Computed values

According to PBEsol, the point defect P_S in hexagonal NbSnS2 [P63/mmc] (1 in 16) has an a-axis lattice constant of 3.304 angstrom, a lattice constant c of 17.29 angstrom, an avg. dopant–NN distance (3 neighbors) of 2.472 angstrom and an atomic volume change ΔΩ/Ω_0 of 0.269 %. At the r2SCAN level, the point defect Ag_Ir in C15 YIr2 (1 in 16) shows an a-axis lattice constant of 7.567 angstrom, an avg. dopant–NN distance (6 neighbors) of 2.721 angstrom and an atomic volume change ΔΩ/Ω_0 of 0.759 %. At the PBE+D3(BJ) level, the point defect I_Se (next to 3 W) in hexagonal TaWSe4 [P-6m2] (1 in 16) shows an a-axis lattice constant of 3.362 angstrom, a lattice constant c of 12.66 angstrom, an avg. dopant–NN distance (3 neighbors) of 2.746 angstrom and an atomic volume change ΔΩ/Ω_0 of 0.226 %. According to PBEsol, cubic YPtSb [F-43m] has an a-axis lattice constant of 6.530 angstrom. Experiment gives it a = 6.532 Å (powder). According to rev-vdW-DF2, trigonal ordered MoSe0.25Te1.75 [P3m1] has an a-axis lattice constant of 3.505 angstrom and a lattice constant c of 27.86 angstrom. At the PBE level, the point defect Cd_Y (site 3 of 3) in rhombohedral Y3ScO6 [R3] (1 in 9) shows an a-axis lattice constant of 5.692 angstrom, a lattice constant c of 14.99 angstrom, an avg. dopant–NN distance (6 neighbors) of 2.372 angstrom and an atomic volume change ΔΩ/Ω_0 of 0.204 %. According to PBEsol, the point defect Al_Hg (site 3 of 6) in trigonal ordered HgS0.5Se0.5 [P3m1] (1 in 18) has an a-axis lattice constant of 4.252 angstrom, a lattice constant c of 20.71 angstrom, an avg. dopant–NN distance (4 neighbors) of 2.311 angstrom and an atomic volume change ΔΩ/Ω_0 of -0.802 %. At the PBEsol level, Sb substituting for Cd in CdZn3Se4 [P-43m] (1 in 4) shows an a-axis lattice constant of 5.795 angstrom, an avg. dopant–NN distance (4 neighbors) of 2.781 angstrom and an atomic volume change ΔΩ/Ω_0 of 2.606 %.